Cu2PO4 in C2/c by r²SCAN+rVV10 → average volume per atom 11.2 Å³ per atom
LaNiB in No. 64 by r²SCAN → average volume per atom 16.9 Å³ per atom
B2 ScCu in No. 221 by r²SCAN → average volume per atom 17.0 Å³ per atom; vs expt.: volume 17.26 Å³/atom (diffraction)
HfTiMn4 in Cmc21 by r²SCAN → average volume per atom 15.2 Å³ per atom